cadmium silicon phosphide chalcopyrite, +1% uniaxial strain along [100] by DFT-PBEsol => strain energy Es 0.511 meV atom⁻¹, longitudinal stress in uniaxial tension (+) or compression (−) 0.790 GPa
Ge3 Si1 Ti4 Zr4 (I4mm, no. 107) by DFT (LDA) (remark: doubtful: it includes the strain energy of another functional's geometry) => ΔE_mix vs. P4/nmm ZrTiSi and P4/nmm ZrTiGe -0.077 meV atom⁻¹
C2 Cu1 Ga1 Ti4 (P-6m2, no. 187) by rMS-RPBEl (remark: doubtful: it includes the strain energy of another functional's geometry) => formation energy per atom -0.62 eV per atom
BiHAt2 (P63/mmc) by rVV10 => mass density 8.528 g/cm3, average nearest-neighbor distance 2.897 Å, a 4.195 Å, c 16.09 Å, mean Bi-site bond distance (CN = 3) 2.422 Å
In1 Rh2 Zn1 (Fm-3m, no. 225) by DFT-r2SCAN => average volume per atom 14.9 Å3/atom
Ga1 Ni2 Sc2 (Immm, no. 71) by PET-OMat-S (machine-learned potential) => average volume per atom 16.0 Å3/atom
H2 Hf1 S1 (I4mm, no. 107), on the lattice of HfSeH2 by GLLB-SC => calculated smallest direct gap 1.871 eV
CsNaAuBi (Ama2) by PET-OMAD-S (machine-learned potential) => formation energy per atom -0.33 eV per atom
SnHfSi2O7 (C2) by optPBE-vdW => formation energy per atom -2.88 eV per atom
Cs1 I2 O6 Rb1 (Pm, no. 6) by DFT-PBEsol => aggregate shear-wave velocity VS 1.781 km s⁻¹, elastic Debye temperature θD 220.8 K
As1 Cd1 I1 Sr1 (R-3m, no. 166), +2% biaxial strain in the (0001) plane by DFT (LDA) => frequency of the lowest Γ-point optical mode (negative values denote imaginary frequencies) 28.30 cm-1
H2 Mo1 Sr2 (Fmmm, no. 69) by MACE-MPA-0 (machine-learned potential) => average volume per atom 22.8 Å3/atom
Lu1 Na1 Te2 (R-3m, no. 166) by HSE06+BSE (remark: doubtful) => lowest direct exciton binding energy 0.390 eV, E_opt (first bright exciton) 2.749 eV, RI at 589 nm (incl. excitons) 3.280
AgGaS2 (silver gallium sulfide) (P3m1, no. 156) by DD-r2SCANH => calculated bandgap 1.93 eV [experiment: AgGaS2 (chalcopyrite, I-42d): band gap 2.63 eV (direct)]
Fe5 Hf1 (F-43m, no. 216) by DFT-r2SCAN => a 6.838 Å, mass density 9.508 g/cm3, average nearest-neighbor distance 2.551 Å, shortest bond length from Fe to its first coordination sphere 2.409 Å, longest Fe–X distance (X = first-shell neighbor) 2.961 Å
InNbO4 (indium niobate) (F-43m, no. 216) by BEEF-vdW => calculated bandgap 3.86 eV
Al1 C3 W8 (P422, no. 89) by DFT-PBEsol (remark: doubtful: the cell and its end members may not have kept one structure) => ΔE_mix vs. I4/mcm W2Al and I4/mcm W2C 72.79 meV atom⁻¹
Al2 As1 B3 P4 (R3m, no. 160) by DFT-r2SCAN => electron effective mass m* 0.40 m_0
Cu2 Lu2 S5 Se1 Sr2 (Cm, no. 8) by PET-OMAD-S (machine-learned potential) => compression modulus 58 GPa
Na2 Rb2 Se1 Te1 (P4mm, no. 99) by DFT-PBEsol => compression modulus 19 GPa
W2MoSi2C5 (P3m1) by BLYP (remark: doubtful: it includes the strain energy of another functional's geometry) => formation energy per atom 0.20 eV per atom
As1 Cd1 Se3 (R-3, no. 148), on the lattice of CdPSe3 by r2SCAN+D3(BJ) => average nearest-neighbor distance 2.401 Å, mean As-site bond distance (CN = 4) 2.342 Å
In1 Pt2 Sr2 (Immm, no. 71) by rev-vdW-DF2 => average volume per atom 25.4 Å3/atom [experiment: In1 Pt2 Sr2 (C2/c): volume 24.86 Å³/atom (diffraction)]
N1 Ti1 Zr2 (Immm, no. 71) by DFT-r2SCAN => formation energy per atom -1.05 eV per atom
Co1 Cu1 Ti1 (Cmcm, no. 63) by DFT-PBEsol => formation energy per atom -0.29 eV per atom
Cr1 Lu2 O6 (I-42m, no. 121) by r2SCAN+rVV10 => average volume per atom 12.7 Å3/atom
Rh4Cu (I4/m) by DFT-r2SCAN => DOS near EF (about ±0.4 eV) 1.237 states/eV per atom
Al1 Bi1 Se1 (P21/m, no. 11), -2.4% uniaxial strain along [010] by r2SCAN+D3(BJ) => strain energy Es 3.829 meV atom⁻¹, longitudinal stress in uniaxial tension (+) or compression (−) -1.738 GPa
Ba2 H6 Zn1 (P-3m1, no. 164) by WC+SOC => electron effective mass m* 0.36 m_0
1T-niobium ditelluride (P-3m1, no. 164), at 0.5 GPa by rVV10 => average volume per atom 27.6 Å3/atom [experiment: NbTe2 (C2/m) at ambient pressure: volume 26.20 Å³/atom (diffraction)]
Ag1 Mg1 Sn2 (P4/mmm, no. 123) by DFT-r2SCAN => mass density 6.819 g/cm3, average nearest-neighbor distance 3.134 Å, a 4.594 Å, c 4.265 Å, mean Mg-site bond distance (CN = 12) 3.172 Å
Hf3 N4 Se2 Zr1 (Cm, no. 8) by RPA@r2SCAN => formation energy per atom -1.76 eV per atom